Calculations on SbTeTh (P4/nmm, tetragonal) (+1.5% isotropic strain within the (001) plane) with MACE-MPA-0 (machine-learned potential) yield an energy relative to the unstrained structure of 5.940 meV/atom and a ⟨σ∥⟩ (tension positive) of 2.080 GPa. Calculations on Br3IZn2 (P-6m2, hexagonal) with DFT-LDA yield a formation enthalpy of -0.77 eV/atom. Calculations on C5Ge5SiSn (Pm, monoclinic) ([010] axis strained by +1%, remaining dimensions unchanged) with DFT (PBEsol) yield a nearest-neighbor distance averaged over all atoms of 1.935 Å, a minimum distance from C to its nearest neighbors of 1.560 Å and a longest C–X distance (X = first-shell neighbor) of 2.099 Å. Calculations on Ga4SSe2Te (P3m1, trigonal) with PET-OMat-S+D3(BJ) (machine-learned potential) yield a lowest optical phonon frequency at Γ (imaginary shown as negative) of 18.51 cm⁻¹. Calculations on tetragonal rutile stannic oxide with r2SCAN meta-GGA yield a compression modulus of 208 GPa. As measured, it has a bulk modulus of 200 GPa (cassiterite, isothermal). With optB88-vdW, we obtain for NbSe2Te2W (P3m1, trigonal) (+1.5% isotropic strain within the (0001) plane) a mean atomic volume of 25.6 Å³ per atom. Calculations on Co3PtSi2Sn2 (Pm, monoclinic) with PET-OMat-S (machine-learned potential) yield a G_VRH of 53.01 GPa, a Hill Young's modulus EH of 140.5 GPa, a Hill-averaged Poisson ratio of 0.325, a longitudinal wave speed cL in a polycrystal of 4.777 km/s, a transverse elastic wave velocity in the polycrystal of 2.430 km/s and a Debye temperature ΘD from the average sound velocity of 326.0 K. With HSE06@PBE, we obtain for BiGaO3 (R3c) (-2.25% biaxial strain in the (0001) plane, other dimensions held) a calculated Eg of 4.26 eV. Calculations on BC3Mo6 (Amm2, orthorhombic) with r2SCAN meta-GGA yield a mean atomic volume of 11.1 Å³ per atom. Calculations on HfO6Pb2Sn (Amm2, orthorhombic) with DFT-LDA (remark: doubtful: it includes the strain energy of another functional's geometry) yield a ΔE vs. Pmm2 order of -7.754 meV/atom. With DFT (PBE), we obtain for GeO8SiZr2 (R3m, rhombohedral) (pressure: 1.5 GPa) a mean atomic volume of 24.5 Å³ per atom. With HSEsol, we obtain for SiSn (P6_3mc, hexagonal) (pressure: 2 GPa) a calculated smallest direct gap of 0.762 eV. Calculations on AuGaTe2 (R-3m, rhombohedral) (pressure: 1 GPa) with PBE+D3 yield an electronic density of states near the Fermi level (within about 0.2 eV) of 0.489 states/eV per atom and a ⟨vF⟩ of 8.610 10⁵ m/s. With MACE-MPA-0+D3(BJ) (machine-learned potential), we obtain for BC2N (P222_1, orthorhombic) (uniaxial strain ε = +1% along [001]) an energy relative to the unstrained structure of 1.030 meV/atom and a uniaxial stress (tension positive) of 5.580 GPa. Calculations on CaC2-type barium peroxide with r2SCAN meta-GGA yield an electron effective mass of 0.57 mₑ. With DFT (PBEsol), we obtain for AlAsInP (P3m1, trigonal) a formation enthalpy of -0.33 eV/atom. With DFT (PBEsol), we obtain for Al4BGaN6 (Cm, monoclinic) an average B-site bond length (4 nearest neighbors) of 1.698 Å. Calculations on Ba2ZrTiO6 (Fm-3m) (at 5 GPa) with DFT-LDA yield an electron effective mass of 0.58 mₑ. Calculations on MnRh (Pm-3m) with r2SCAN meta-GGA yield an electronic density of states near the Fermi level (within about 0.2 eV) of 0.825 states/eV per atom, a spin polarisation in the vicinity of the Fermi level of 66.11 % and a largest atomic spin magnetic moment of 3.666 μB. Measurements on MnRh (tetragonal CuAu (L1_0) type, P4/mmm) find an ordered moment of 2.3 μB (for Mn, 77 K, neutron diffraction). With DFT (PBE), we obtain for Mg2O6SiTi (R3, rhombohedral) a direction-averaged hole mass mh (harmonic mean) of 1.666 mₑ. Calculations on C2SiZr (P6_3mc, hexagonal) with MACE-MPA-0 (machine-learned potential) yield a formation enthalpy of 0.15 eV/atom. Calculations on Co2Fe3Ni (P2/m, monoclinic) (+2% biaxial (100) strain at constant perpendicular cell length) with MEAM (force field) yield an energy relative to the unstrained structure of 12.88 meV/atom and a ⟨σ∥⟩ (tension positive) of 8.418 GPa. With PET-OMat-S+D3(BJ) (machine-learned potential), we obtain for zincblende aluminum arsenide (+1.5% isotropic strain within the (001) plane) a mean atomic volume of 23.1 Å³ per atom. Experiment gives unstrained AlAs (F-43m) a volume of 22.67 Å³/atom (diffraction). Calculations on BClN2Sn (I-4m2, tetragonal) with vdW-DF-cx yield a formation enthalpy of -0.42 eV/atom. Calculations on PbSiGe2 (Pmm2) (-0.8% uniaxial strain along [100]) with DFT (PBE) yield a mean atomic volume of 27.4 Å³ per atom. Calculations on wurtzite indium(III) nitride (P6_3mc, hexagonal) with PBE+D3(BJ) yield a mean atomic volume of 16.0 Å³ per atom. Experiment gives it a volume of 15.39 Å³/atom (diffraction). With DFT-LDA, we obtain for copper(II) oxide (P4_2/mmc, tetragonal) (-2.25% isotropic strain within the (001) plane) a calculated Eg of 0.00 eV. Calculations on Co2RhRu (Cmmm, orthorhombic) (+0.8% isotropic strain within the (001) plane) with r2SCAN+rVV10 (remark: doubtful) yield an energy relative to the unstrained structure of 1.767 meV/atom and a ⟨σ∥⟩ (tension positive) of 2.912 GPa. With DFT-LDA, we obtain for B4N5Sc (R3m, rhombohedral) a calculated smallest direct gap of 2.000 eV. Calculations on Co3ZnC (Pm-3m) with DFT (PBEsol) yield an electronic density of states near the Fermi level (within about 0.2 eV) of 0.771 states/eV per atom, a spin polarisation in the vicinity of the Fermi level of -54.30 %, a largest atomic spin magnetic moment of 0.368 μB, a direction-averaged Drude plasma frequency of 3.026 eV and a mean ρ0 × λ over crystal directions of 13.50 10⁻¹⁶ Ω m². With r2SCAN meta-GGA, we obtain for C2GaV (Cm, monoclinic) (+3% isotropic strain within the (001) plane) (remark: doubtful) a direction-averaged hole mass mh (harmonic mean) of 1.307 mₑ. Calculations on AlN2Sc (P4/mmm, tetragonal) (+3% isotropic strain within the (100) plane) with PW91 yield an electron effective mass of 0.24 mₑ.